orthorhombic FeSSe in #31, +1.5% shear strain between [010] and [001]; PBEsol; calculated energy band gap 0.6 eV
rhombohedral ordered HgSe0.8Te0.2 in #160, on the lattice of Cd5Se4Te; LDA; calculated energy band gap 0.0 eV
tetragonal Bi2O2Se in #139, -0.5% uniaxial strain along [100]; r2SCAN+D3(BJ); calculated energy band gap 0.9 eV
LaY2Cu in P4/mmm; HSE06; calculated energy band gap 0.0 eV
ilmenite-type NaNbO3; r2SCAN; calculated energy band gap 4.6 eV; vs lab value: NaNbO3 (Pbcm): band gap 3.26 eV
tetragonal LaNRu2Si2 in #139; LDA; calculated energy band gap 0.0 eV
trigonal KS2Y in #164; HSE06; calculated energy band gap 3.4 eV; vs lab value: KS2Y (R-3m): band gap 4.01 eV (doped, band edge in photoluminescence excitation)
tetragonal AlO2Rb in #122; M06-SX; calculated energy band gap 6.0 eV
orthorhombic CdPd in #51, on the lattice of PdAg; HSE06; calculated energy band gap 0.0 eV
hexagonal Cu2MgY in #194; HSE06; calculated energy band gap 0.0 eV
trigonal AsBr6MgRb in #149; GW (G0W0 from r2SCAN); calculated energy band gap 4.9 eV
OZn, -3% biaxial strain in the (10-10) plane, other dimensions held; TASK; calculated energy band gap 2.1 eV; vs lab value: unstrained OZn (wurtzite, P63mc): band gap 3.37 eV
tetragonal Cd2InKSe4 in #121; HSE06 (remark: doubtful: it relaxed to a cell whose proportions differ from the given one's by over 8%); calculated energy band gap 1.7 eV
cubic PbPt2Sc in #225, on the lattice of ScCo2Pb; LDA; calculated energy band gap 0.0 eV
Zn2Ge2Bi3As in C2, on the lattice of Zn2Sn2Bi3As; HSEsol+SOC; calculated energy band gap 0.0 eV
Mg3HgS3Te in Pmm2; M08-HX; calculated energy band gap 3.6 eV
Pb2Sn2SeS2Te in Pmmm; LDA; calculated energy band gap 0.0 eV
Zn2GaAl3O8 in R-3m, +2.4% biaxial strain in the (0001) plane; HSE06; calculated energy band gap 5.1 eV
Al2In2P2AsSb in P1; HSE06; calculated energy band gap 1.5 eV
2H-Te2W, +2.4% biaxial strain in the (0001) plane; GW (G0W0 from HSE06); calculated energy band gap 1.0 eV; vs lab value: Te2W (1T'): band gap 0.06 eV (monolayer, film, epitaxial, approximate, spin-orbit gap, STS and ARPES)
monoclinic BrF3PdRbTl in #6, +2% biaxial strain in the (001) plane; DD-r2SCANH; calculated energy band gap 4.6 eV
NaGaGe in P63/mmc; TASK; calculated energy band gap 0.8 eV
tetragonal As2BaHfRu in #119; PBEsol; calculated energy band gap 0.0 eV
zinc-blende CdSe in F-43m, -1.5% uniaxial strain along [110]; WC+SOC; calculated energy band gap 0.2 eV; vs lab value: unstrained CdSe (sphalerite, F-43m): band gap 1.7 eV (300 K, direct)
cubic Cr3Si in #223, -3.6% biaxial strain in the (001) plane, other dimensions held; HSE06; calculated energy band gap 0.0 eV; vs lab value: unstrained Cr3Si (A15, Pm-3n): band gap 0 eV (metallic, no gap)
tetragonal ordered Sc0.25Ga0.25Al0.5N in #99, at 6 GPa; r2SCAN; calculated energy band gap 1.1 eV
tetragonal Br2Cl4Cs2Se in #139, -1.5% biaxial strain in the (001) plane; DSH; calculated energy band gap 3.9 eV
tetragonal AgCd2InS4 in #121, on the lattice of AgZn2InS4; PBEsol; calculated energy band gap 0.8 eV
rhombohedral AgAuF6 in #148; HISS; calculated energy band gap 3.3 eV
tetragonal HfO8SiZr2 in #121, at 20 GPa; HSE06; calculated energy band gap 5.9 eV
chalcopyrite As2GeMg, at 2 GPa; HSE06; calculated energy band gap 1.7 eV
hexagonal AgAu3 in #187; HISS; calculated energy band gap 0.0 eV